At the r2SCAN+U level, Mo₂Rb₃F₉ (R3m) shows a computed energy gap of 4.60 eV.

At the DD-r2SCANH with spin-orbit coupling level, Pt₃Rb₂Se₄ (Fmmm) shows a computed energy gap of 2.21 eV.

At the HSE06 level, LiSbO₃ (lithium antimonate) (C2/m) shows a computed energy gap of 4.70 eV.

According to r2SCAN+rVV10, CuZn2GaSe4 (Pmn21) has a computed energy gap of 1.16 eV.

At the HSE06 with spin-orbit coupling level, Li₉SbAs₂ (I4/mmm) shows a computed energy gap of 1.39 eV.

According to r2SCAN, InKS₂ (P4₁2₁2) has a computed energy gap of 2.53 eV.

At the r2SCAN level, Li₄TiO₄ (lithium orthotitanate) (P4̄3m) shows a computed energy gap of 5.08 eV.

At the HSE06 level, BaGe2As2 (P42mc) shows a computed energy gap of 0.70 eV.

At the r2SCAN level, Ni₂Sr₃O₅Cl₂ (I4/mmm) shows a computed energy gap of 0.00 eV.

According to r2SCAN+U, Mn₆Rb₅F₁₇ (Immm) has a computed energy gap of 3.60 eV.

According to HSE06, BaCa(CO₃)₂ (barium calcium carbonate) (R3̄) has a computed energy gap of 6.69 eV.

When Sn4Ir (I41/acd) is measured, the band gap is 0 eV (a metal, no gap). According to r2SCAN, Sn₄Ir (P3₁21) has a computed energy gap of 0.00 eV.

According to PBE, ZnSrSiO₄ (P1) has a computed energy gap of 3.53 eV.

According to r2SCAN, ZnHgZr (P6₃/mmc) has a computed energy gap of 0.00 eV.

At the DD-r2SCANH with spin-orbit coupling level, K₃RbO₂ (P4/nmm) shows a computed energy gap of 4.50 eV.

According to HSE06, SrCO₃ (strontium carbonate) (P2₁/m) has a computed energy gap of 6.51 eV.

According to r2SCAN, AlBe₂NaO₄ (P3̄m1) has a computed energy gap of 6.54 eV.

At the r2SCAN level, ReO(PO4) (P-1) shows a computed energy gap of 0.35 eV.

According to HSE06, NaLu2NbO6 (Pc) has a computed energy gap of 5.16 eV.

According to r2SCAN+U, MoNbO₄ (Cmmm) has a computed energy gap of 0.84 eV.

At the HSE06 level, Ba2ScVO6 (R-3m) shows a computed energy gap of 2.76 eV.

At the HSE06 level, NbI₃Br₂ (P1̄) shows a computed energy gap of 1.63 eV.

At the HSE06+D3 level, VOF3 (Imm2) shows a computed energy gap of 5.19 eV.

At the HSE06 level, HfCuKTe₃ (Cmcm) shows a computed energy gap of 0.32 eV.

In the lab, CrLa2O6 (C2/c) shows a band gap of 2.39 eV (powder, diffuse reflectance absorption edge). At the HSE06 level, CrLa₂O₆ (I4̄2m) shows a computed energy gap of 3.69 eV.

As measured, RbGeTaS5 (P-1) has a band gap of 1.92 eV (triclinic). At the HSE06 level, RbGeTaS5 (P-1) shows a computed energy gap of 1.65 eV.

According to HSE06, KAuI₂ (potassium diiodoaurate) (Pnma) has a computed energy gap of 3.84 eV.

Experimentally, VCl3 (R-3) has a band gap of 2.08 eV (film, 1 layer, 4.3 K, scanning tunnelling spectroscopy). At the r2SCAN+rVV10 level, VCl₃ (vanadium(III) chloride) (R3̄c) shows a computed energy gap of 0.00 eV.

At the r2SCAN+U+rVV10 level, β-sodium manganese dioxide shows a computed energy gap of 1.99 eV.

According to HSE06, V₃Cr₂Se₆ (R3) has a computed energy gap of 1.22 eV.

According to HSE06, Ba₂Tl₂Se₃ (R3̄m) has a computed energy gap of 2.32 eV.

At the HSE06 level, CsMo3Se3 (P63/m) shows a computed energy gap of 0.00 eV.